Calculations on Lu₂GeO₅ in No. 15 with r2SCAN meta-GGA yield an elongation of the equilibrium crystal shape of 1.096, a degree of flatness of the equilibrium particle shape of 1.02, a largest {hkl} Wulff area fraction of 29 %, a weighted surface energy γ̄ (Wulff shape) of 1.15 J/m², an energy of formation for a particle 5 nanometres in size of -3.011 eV atom⁻¹ and a Wulff crystal sphericity of 0.92.
With r2SCAN+rVV10, against HSE06's band edges, we obtain for Se_Ru in cubic ruthenium tetraoxide a donor transition level below the conduction band minimum of 2.88 eV, an acceptor level above the VBM of 2.63 eV and a deepest defect transition level, from the nearer of the VBM and CBM of 0.93 eV.
Calculations on K₂CuSb in No. 63 with r2SCAN meta-GGA yield a shear modulus of 9 GPa and an E-modulus of 23 GPa.
Calculations on Cu₂MgZrSe₄ in No. 121 with r2SCAN+rVV10 yield an enthalpy of formation of -0.9 eV atom⁻¹.
Calculations on the (010) surface of BaGaBi2 in C2/c with r2SCAN+rVV10 yield a work function of 3.4 eV.
Calculations on dithallium chromate (Tl₂CrO₄) in No. 62 with HSE06 hybrid DFT yield a computed minimum direct band gap of 3.35 eV.
With r2SCAN meta-GGA, we obtain for InSiS₃ in No. 162 a bulk modulus B_0 of 26 GPa.
Calculations on the (011) surface of SnGeS2 in Pmc21 with r2SCAN+rVV10 yield a surface formation energy of 0.4 J/m².
With PET-MAD corrected by r2SCAN, by classical dynamics at 300 K, we obtain for Ru₂B₃ in No. 194 (temperature: 1600) a linear thermal expansion coefficient at 300 K from molecular dynamics with a DFT-corrected potential of 7.2 10⁻⁶/K.
With r2SCAN meta-GGA, we obtain for the (112) face of Mg₈HfPd₄₀Sb₇ in No. 139 a surface formation energy of 1.4 J/m².
Calculations on AgZn₂BO₄ in No. 31 with r2SCAN, harmonic yield a lowest zone-center optical phonon frequency from r2SCAN (imaginary modes shown as negative) of 67 cm-1, a highest zone-centre mode frequency from r²SCAN, neglecting LO–TO splitting of 942 cm-1, a softest cell-doubling zone-boundary phonon in r2SCAN (imaginary frequencies given as negative) of 56 cm-1, a phonon ω_min (r2SCAN, negative if imaginary, else 0) of 0 cm-1, an ω_max (r2SCAN) of 989 cm-1 and a ⟨ω_ph⟩ (r2SCAN) of 404 cm-1.
With r2SCAN meta-GGA, we obtain for CsAlTe₃ in No. 14 an enthalpy of formation of -0.8 eV atom⁻¹.
Calculations on ThFeIr₂ in No. 123 with r2SCAN meta-GGA yield a bulk modulus B_0 of 171 GPa.
With r2SCAN meta-GGA, we obtain for the (101̄) face of Ba₈Sr₇Bi₈PdIn₈O₄₈ in No. 1 a surface formation energy of 1.0 J/m².
Calculations on the (113) face of Pt₅CdP in No. 123 with r2SCAN meta-GGA yield a work function of 5.2 eV.
With r2SCAN+rVV10, we obtain for La₁₆TiPd₁₅Sb₃₂ in No. 121 a net spin moment of 0.0 μB per atom.
Calculations on Li₃NdTe₃ in No. 148 with HSE06 hybrid DFT (remark: 4f levels left out) yield a computed bandgap of 2.4 eV.
Calculations on Ge₃Sb₂O₉ in No. 176 with HSE06 hybrid DFT yield a mean atomic volume of 16 Å3/atom. In the lab, it shows a volume of 14.83 Å³/atom (diffraction).
Calculations on Er(OH)Se in P21/m with DD-RSH-CAM (remark: 4f levels left out) yield a computed electronic band gap from the dielectric-dependent range-separated hybrid DD-RSH-CAM of 3.63 eV.
With HSEsol, we obtain for ordered Mg₀.₂₅Hg₀.₂₅Zn₀.₅Se in No. 121 a computed bandgap of 1.9 eV.
With HSE06 hybrid DFT, we obtain for BaGeTeO₆ in No. 149 a computed bandgap of 5.0 eV.
Calculations on rock-salt LaTe in Fm-3m with r2SCAN+rVV10 yield a mean atomic volume of 34 Å3/atom. Experiment gives it a volume of 33.32 Å³/atom (diffraction).
With r2SCAN meta-GGA, we obtain for the (001) face of tantalum monoarsenide (TaAs) in No. 109 a surface formation energy of 2.3 J/m².
Calculations on GaSiO3 in C2/c with r2SCAN+rVV10, without spin-orbit coupling, over all directions yield a m_e* of 1.98 m_0.